DFT results

[SevenNet-l3i5+D3(BJ) (machine-learned potential)] orthorhombic Cu3AsS4, Ti on the As site (Ti(As)), on 1 of 4 sublattice sites: substitution energy = -3.28 eV
[HSE06] Hf2Pt3S7Se3, ultrathin sheet: calculated widest DOS gap near the Fermi level EF = 1.541 eV, calculated ε(lowest unoccupied) − ε(highest occupied) = 1.541 eV
[PBEsol] Bi2Sb2S3Se3, sheet (remark: doubtful): ionisation energy = 5.57 eV
[HSE06] Ti4AuZn [P4/mmm], (110) slab, 8.5 Å slab: calculated energy gap = 0.00 eV
[PBEsol] Cd4Zn4SSe7 [P3m1], neutral F interstitial, 48-atom cell (remark: doubtful): net spin magnetic moment per cell = 0.212 μB, largest on-site spin moment = 0.038 μB
[HSE06] Mg3YZn3 [P63/m], (0001) slab, 9.1 Å slab: calculated energy gap = 0.00 eV
[DD-PBE0] CuBC4N4 [P-43m], Pb substituting for B, 1 in 4: calculated widest DOS gap near the Fermi level EF = 2.923 eV, calculated ε(lowest unoccupied) − ε(highest occupied) = 1.884 eV, net spin magnetic moment per cell = 1 μB, largest on-site spin moment = 0.801 μB
[HSE06] ZrPd2 [I4/mmm], neutral Pd-on-Zr antisite, 27-atom cell: electronic density of states near the Fermi level (within about 0.4 eV) = 0.403 states/eV per atom
[HSE06] Nb2WMo6 [C2/m], (100) slab, 6.1 Å slab (remark: doubtful: it includes the strain energy of another functional's geometry): surface formation energy = 3.47 J m-2
[r²SCAN50] HfGe2SiO8 [C2/m], neutral Si on the Ge site (Si(Ge)), 24-atom simulation cell: calculated widest DOS gap near the Fermi level EF = 8.069 eV, calculated ε(lowest unoccupied) − ε(highest occupied) = 8.069 eV
[MS2] Nb12BiSb3 [Fm-3] (remark: doubtful: it includes the strain energy of another functional's geometry): enthalpy of mixing ΔH_mix from the Pm-3n end members Nb3Bi and Nb3Sb = 0.482 meV per atom
[r2SCAN] ZrTi2TaGe2 [P4mm]: a = 3.722 Å, unit-cell parameter c = 7.391 Å
[PET-OMAD-S (machine-learned potential)] V5Ge [Cmmm], (100) slab, 6.2 Å slab: surface formation energy = 2.39 J m-2
[SCAN+rVV10] Ga4AlN2P3 [R3m], (11-20) slab, 3.6 Å slab: ionisation energy = 6.00 eV
[MACE-MPA-0 (machine-learned potential)] Sr2PtAl [R3m], (11-20) slab, 4.3 Å slab: surface formation energy = 0.46 J m-2
[PBEsol] Hf2VC3 [P-3m1], (10-10) slab, 8.2 Å slab: electronic density of states near the Fermi level (within about 0.2 eV) = 0.481 states/eV per atom
[PET-OMAD-S (machine-learned potential)] GaAl4As5 [I-4m2]: G_VRH = 36.59 GPa, Young's modulus E in the Hill approximation = 92.79 GPa, isotropic Poisson ratio (VRH) = 0.268, empirical Vickers hardness estimate = 5.525 GPa, polycrystalline longitudinal elastic wave velocity vl = 5.365 km s⁻¹, polycrystalline transverse sound velocity = 3.021 km s⁻¹
[LDA] Y10Ga3As3 [P-62m], neutral Ga on the Y site (Ga(Y)) (8-fold site), 32-atom simulation cell: electronic density of states near the Fermi level (within about 0.4 eV) = 0.768 states/eV per atom
[HSE06@PBE] MoPO5 [P4/n], N substituting for O (1-fold site), 10% N: calculated ε(lowest unoccupied) − ε(highest occupied) = 2.024 eV, net spin magnetic moment per cell = 1 μB, largest on-site spin moment = 0.781 μB
[PBEsol] HfZrTa2Si2 [I4mm], (100) slab, 7.6 Å slab: electronic density of states near the Fermi level (within about 0.2 eV) = 1.012 states/eV per atom
[LDA] LaZn2GaGe [Imm2], (010) slab, 4.3 Å slab: electronic density of states near the Fermi level (within about 0.2 eV) = 0.927 states/eV per atom
[PBEsol] SrZnOTe [Cmc21], (100) slab, 8.5 Å slab: ionisation energy = 4.90 eV
[PBEsol] kesterite CZTSe [I-4], Al on the Cu site (Al(Cu)) (site 1 of 2), on 1 of 8 sublattice sites: calculated widest DOS gap near the Fermi level EF = 0.277 eV, calculated ε(lowest unoccupied) − ε(highest occupied) = 0.000 eV; vs observed: undoped Cu2ZnSnSe4 (I-4): band gap = 1.0 eV
[GW (G₀W₀@PBEsol)] LaTlI [P-3m1]: calculated direct band gap = 1.444 eV